First-principles data

ZrTiSeS$_3$O$_2$, two-dimensional structure, +4% biaxial strain in its plane
functional: DFT-PBEsol
remark: doubtful
E$_{vac}$ − E$_{VBM}$: 5.7 eV

ZnTiCO (space group R3m), +1.5% biaxial strain in the (10-10) plane
functional: DFT-PBE
strain energy: 1.897 meV per atom
average of the two in-plane principal stresses (tension taken as positive): 1.640 GPa

CdSbGaS$_4$ (space group I$\bar{4}$, #82)
functional: DFT-PBEsol
formation energy: -0.4 eV/atom

CoWP (space group Pnma), +1% uniaxial strain along [010]
functional: PW91
density of electronic states g(E) within roughly 0.4 eV on either side of the Fermi level: 0.639 states/eV per atom
strain energy: 0.711 meV per atom
applied uniaxial stress (σ > 0 for tension): 2.257 GPa

ordered Sn$_{0.5}$Ge$_{0.25}$Si$_{0.25}$O$_2$ (space group C2, #5), +1.5% uniaxial strain along [100]
functional: DFT-PBEsol
lattice parameter along the a axis: 7.120 Å
length of lattice vector b: 7.033 Å
cell parameter along the c axis: 7.652 Å
volumetric mass density: 4.040 g/cm3
nearest-neighbor distance averaged over all atoms: 1.741 Å
minimum first-shell distance around O: 1.638 Å

ZrSi$_3$C$_4$ (space group R3m, #160)
functional: DFT-PBEsol
average volume per atom: 12 A^3/atom

ordered Si$_{0.5}$Ge$_{0.5}$ (space group Pmma, #51), +1.2% biaxial strain in the (100) plane
functional: PW91
average volume per atom: 23 A^3/atom

CaCrMnO4 (space group Pmn21)
functional: PBE+U
magnetic moment per atom: 0.0 Bohr magnetons per atom

CoNiSi$_2$ (space group Pmm2, #25), +1.5% shear strain between [001] and [010]
functional: DFT-PBEsol
calculated electronic band gap: 0.0 eV

Sb$_2$Te$_3$ (space group R$\bar{3}$m, #166), +2% biaxial strain in the (0001) plane, other dimensions held
functional: PET-MAD-S 1.6+D3(BJ) (machine-learned potential)
lowest optical-branch frequency at the BZ center (negative for an imaginary mode): 50.68 1/cm

H$_2$TeO$_4$ (space group P2$_1$2$_1$2$_1$, #19), on the lattice of H2SeO4
functional: r2SCAN+D3(BJ)
CBM effective mass: 0.57 m_e

AuCu3-type YSn3 (space group Pm-3m)
functional: DFT (r2SCAN)
volumetric mass density: 7.130 g/cm3
nearest-neighbor distance averaged over all atoms: 3.321 Å
lattice parameter along the a axis: 4.697 Å
average of the 12 shortest interatomic distances from the Sn site: 3.321 Å
experiment: a = 4.667 Å (experimental value quoted from Kawashima et al.)

OsAl2 (space group I4/mmm), +0.8% biaxial strain in the (001) plane
functional: GW (G0W0@PBE)
calculated electronic band gap: 0.8 eV

SiO$_2$ (space group C2/c, #15), +0.8% biaxial strain in the (010) plane
functional: MACE-MPA-0 (machine-learned potential)
strain energy: 0.566 meV per atom
average of the two in-plane principal stresses (tension taken as positive): 0.707 GPa

ordered Hf$_{0.75}$Zr$_{0.25}$O$_2$ (space group C222, #21)
functional: DFT (r2SCAN)
remark: doubtful
hole effective mass (harmonic mean over directions): 1.901 m_e

cubic KBH$_4$ (space group F$\bar{4}$3m, #216), +2% uniaxial strain along [110], other dimensions held
functional: GW (G0W0@PBE)
calculated electronic band gap: 9.5 eV

YScN$_2$ (space group P4/mmm, #123), -4.5% uniaxial strain along [100]
functional: hybrid DFT (HSE06)
remark: doubtful: the step to a band edge, which was taken from another method's bands, may not hold here
calculated electronic band gap: 0.7 eV

HfMoZr$_2$S$_8$ (space group C2/m, #12)
functional: MACE-MPA-0 (machine-learned potential)
incompressibility: 36 GPa

AlNbO$_4$ (space group Cmmm, #65), +2% biaxial strain in the (001) plane
functional: DFT-PBE
longest Nb–X distance (X = first-shell neighbor): 2.019 Å
strain perpendicular to the (001) plane: -0.934 %

ordered Sc$_{0.5}$Al$_{0.5}$N (space group Pna2$_1$, #33), at 9 GPa
functional: DFT-PBE
average volume per atom: 11 A^3/atom

PdNb$_2$S$_6$, two-dimensional structure
functional: DFT-PBE
work function Φ: 5.6 eV

cubic perovskite ScLaO$_3$ (space group Pm$\bar{3}$m, #221)
functional: DFT (r2SCAN)
incompressibility: 172 GPa

ZrV6N7 (space group R-3)
functional: PET-OMat-S (machine-learned potential)
average volume per atom: 9 A^3/atom

Si$_3$Ge$_2$Sn (space group P3m1, #156), +0.5% uniaxial strain along [0001]
functional: GFN1-xTB (tight binding)
average volume per atom: 24 A^3/atom

AuAg2Sb2 (space group Aea2)
functional: DFT-PBEsol
calculated electronic band gap: 0.0 eV

Heusler MgNi$_2$In
functional: optB88-vdW
N(E$_F$): 0.586 states/eV per atom
average v$_F$: 6.020 10⁵ m/s

rock-salt LaTe
functional: DFT (r2SCAN)
density of electronic states g(E) within roughly 0.2 eV on either side of the Fermi level: 0.684 states/eV per atom
average v$_F$: 6.595 10⁵ m/s

Na$_2$ZnGeO$_4$ (space group C222$_1$, #20)
functional: PBE+D3
average volume per atom: 14 A^3/atom
experiment: Na2ZnGeO4 (Pc): volume = 13.26 Å³/atom (diffraction)

rock-salt MgS (space group Fm-3m), +2% biaxial strain in the (001) plane
functional: DFT-PBEsol
static relative permittivity: 17
experiment: unstrained MgS (rock salt, Fm-3m): static permittivity = 11

La$_3$TiAl$_2$O$_9$ (space group Cmmm, #65), +1.6% biaxial strain in the (001) plane, other dimensions held
functional: DFT (r2SCAN)
nearest-neighbor distance averaged over all atoms: 2.062 Å
minimum first-shell distance around Ti: 1.932 Å
longest Ti–X distance (X = first-shell neighbor): 2.024 Å

Al$_2$SbBi (space group R3m, #160)
functional: DFT-PBEsol
calculated electronic band gap: 0.4 eV

Mo$_3$SnTe$_8$, two-dimensional structure
functional: PBE+D3(BJ)
remark: doubtful
work function Φ: 4.5 eV